Simulation summary

1. KLiCu2Br4 [I222], +1% uniaxial strain along [010], other dimensions held: CHGNet 0.3.0 (machine-learned potential) elastic strain energy 0.129 meV atom⁻¹, stress along the uniaxial loading direction (positive for tension) 0.140 GPa
2. GaZnCoPt [F-43m]: r2SCAN (remark: not the ground state) volume per atom 13.4 Å^3/atom
3. Heusler InCu$_{2}$Zr, under 8 GPa pressure: LDA volume per atom 14.7 Å^3/atom [lab value: InCu2Zr (Fm-3m) at ambient pressure: volume = 16.15 Å³/atom (diffraction)]
4. vanadium disulfide (VS$_{2}$) [R-3m], -1.6% equibiaxial strain in (0001): r²SCAN+D3(BJ) unit-cell edge length a 3.119 Å, lattice parameter c 17.93 Å, density 3.794 g/cm3, nearest-neighbor distance averaged over all atoms 2.324 Å, distance from vanadium to the closest atom in its first coordination shell 2.324 Å, longest center-to-vertex distance in the V coordination polyhedron 2.324 Å
5. Al$_{2}$LiNaSe$_{4}$ [I-4]: PET-OMAD-S+D3(BJ) (machine-learned potential) (remark: doubtful: it relaxed to a cell whose proportions differ from the given one's by over 8%) volume per atom 23.2 Å^3/atom
6. Zr2SnPtS8 [P3m1], on the lattice of Ti2SnPtS8: HSE06 computed minimum direct energy gap 1.992 eV
7. GaBPSb [I2$_{1}$2$_{1}$2$_{1}$]: MACE-MPA-0 (machine-learned potential) G$_{VRH}$ 32.03 GPa, VRH-averaged elastic modulus E 84.29 GPa, ν$_{H}$ 0.316, hardness (Vickers, empirical estimate) 4.837 GPa, longitudinal wave velocity of the polycrystalline aggregate 4.858 km/s, v$_{t}$ (polycrystal) 2.521 km/s
8. HgMnMg$_{2}$Te$_{4}$ [P3m1]: HSE06 (remark: not the ground state) formation energy per atom -0.77 eV atom⁻¹